Simulation summary

According to GGA-PBEsol, BaPd2AsSb (I4/mmm) (+4.5% shear strain between [001] and [110]) has a density of states within about 0.2 eV of the Fermi energy of 0.463 states/eV per atom, a strain energy per atom of 6.289 meV/atom and a τ of 2.004 GPa. At the EAM (force field) level, CoPt2Cu2 (P-3m1) shows an elastic stiffness c44 of 46.09 GPa, a Voigt-Reuss-Hill Poisson ratio ν_VRH of 0.368, a longitudinal wave speed c_L in a polycrystal of 3.928 km s⁻¹, a transverse elastic wave velocity in the polycrystal of 1.796 km s⁻¹ and a Debye temperature from elastic constants of 259.3 K. At the GGA-PBEsol level, Cd3Mg2Se4Te (R3m) (remark: without LO-TO splitting) shows a highest Γ-point phonon frequency of 289 cm⁻¹. In the lab, unstrained TiO2 (I41/amd) shows a volume of 11.17 Å³/atom (diffraction). At the LAK level, anatase TiO2 (-1% uniaxial strain along [100]) shows a V/N of 11.7 Å^3/atom. At the WC level, Mg2Hg3ZnS6 (P3m1) (on the lattice of Cd2Hg3ZnS6) shows a theoretical energy gap of 0.34 eV. Experimentally, V (Im-3m) has a volume of 13.83 Å³/atom (298 K, diffraction). According to OFR2, V (Pm-3n, no. 223) has a V/N of 13.4 Å^3/atom. According to HSE, Ta2AgCo3Ni2 (Cmmm) has a V/N of 12.6 Å^3/atom. At the GGA-PBEsol level, AlSn2TaO6 (Fm-3m, no. 225) shows a theoretical energy gap of 1.78 eV. According to revTPSS, MnB4 (Immm, no. 71) (+4.5% shear strain between [001] and [100]) has a net magnetic moment μ of 0.12 μB per atom. According to TM, BaPd2Cd (Pmmn) (on the lattice of BaPd2Ga) has a density of states within about 0.2 eV of the Fermi energy of 0.394 states/eV per atom. At the HSE level, LaY4 (R-3m) (remark: without LO-TO splitting) shows a highest Γ-point phonon frequency of 132 cm⁻¹. According to GGA-PBEsol, YAuAg (I4mm, no. 107) has a mass per unit volume of 10.73 g/cm³, an avg. NN distance r_NN of 2.951 Å, a lattice parameter a of 3.679 Å, a lattice parameter c of 9.000 Å and a mean distance d_avg of the 10 nearest atoms from the Y site of 3.005 Å.